triclinic GaAlLi$_{2}$TeSe$_{3}$ (P1) by MS1 (remark: doubtful: it includes the strain energy of another functional's geometry) → E$_{f}$ -0.99 eV/atom
tetragonal Ba$_{2}$Se$_{3}$ (I4$_{1}$md), (110) slab, film thickness 12.8 Å by HISS+SOC → theoretical bandgap energy 2.36 eV
α-Ti, (10$\bar{1}$1) slab, film thickness 11.0 Å by DFT-HSE06 (remark: doubtful: it includes the strain energy of another functional's geometry) → surface formation energy 2.20 J/m²; vs lab value: Ti (P63/mmc): mean surface energy = 1.7 J/m²
RbTlIn2Cl4 (P2/m) by PBEsol0+SOC → G$_{H}$ 6.72 GPa, VRH Young's modulus 18.24 GPa, highest zone-center phonon frequency of the computed cell 151.2 1/cm, ν (Hill average) 0.358, polycrystalline P-wave velocity 2.679 km s⁻¹, v$_{t}$ (polycrystal) 1.261 km s⁻¹
monoclinic Ni$_{6}$Fe$_{5}$Cr (C2/m) by DFT-HSE06 (remark: doubtful: the cells may be in different spin or electronic states, so their differences needn't come from the stated change) → density of states N(E) averaged over approximately E$_{F}$ ± 0.4 eV 0.404 states/eV per atom, spin polarization near the Fermi level -38.56 %, highest spin magnetic moment among all atomic sites 3.309 Bohr magnetons
tetragonal MnRbP (P4/nmm) by DFT-HSE06 → density of states N(E) averaged over approximately E$_{F}$ ± 0.2 eV 0.449 states/eV per atom, spin polarization near the Fermi level 16.09 %, highest spin magnetic moment among all atomic sites 3.644 Bohr magnetons; vs lab value: ordered moment = 3.87 μB (powder, for Mn, 12.5 K, neutron diffraction)
orthorhombic Ru$_{3}$Mo (Cmcm) by DFT-PBEsol → V/N 13.8 Å^3/atom
Ga5AlP6 (Pmm2), Si substituting for P (site 1 of 4), 1 in 12 by DFT-r2SCAN → energy of substitution 2.46 eV
monoclinic VCu$_{2}$Se$_{3}$S (Cm) by r2SCAN+D3(BJ) → theoretical density 4.790 g/cm3, mean nearest-neighbour distance 2.245 Å, lattice parameter along the a axis 7.795 Å, b-axis lattice constant 7.668 Å, unit-cell edge length c 5.188 Å, β (conventional cell) 92.03 degrees
TiGeTe4, neutral Te-on-Ti antisite in a sheet, 36-atom cell by DFT (LDA) (remark: doubtful) → ionization potential 4.75 eV
Rh2O3 (Pbcn), (100) surface, 3.6 Å film by DFT-PBEsol → surface formation energy 1.47 J/m²
orthorhombic InBi$_{3}$Te$_{6}$ (Cmc2$_{1}$), (110) slab, film thickness 9.6 Å by SCAN+rVV10 → ionization potential 5.55 eV
Si4Ge3Sn (Cmm2), neutral Sn vacancy, 32-atom cell, from the pure elements by rev-vdW-DF2 (remark: doubtful: it includes the strain energy of another functional's geometry) → formation enthalpy 2.08 eV
tetragonal Zr$_{3}$GeO$_{8}$ (I$\bar{4}$2m), substitutional Mo impurity at the Ge site, substituted fraction x = 1/4 by DFT-PBEsol → total spin magnetic moment of the cell 2 Bohr magnetons
trigonal Y$_{2}$CF$_{2}$ (P$\bar{3}$m1), (11$\bar{2}$0) slab, film thickness 5.4 Å by HSE03+SOC → theoretical bandgap energy 0.87 eV
MoP2 (Cmc21), Ti substituting for Mo, 1 in 12 by OFR2 → density of states N(E) averaged over approximately E$_{F}$ ± 0.4 eV 0.231 states/eV per atom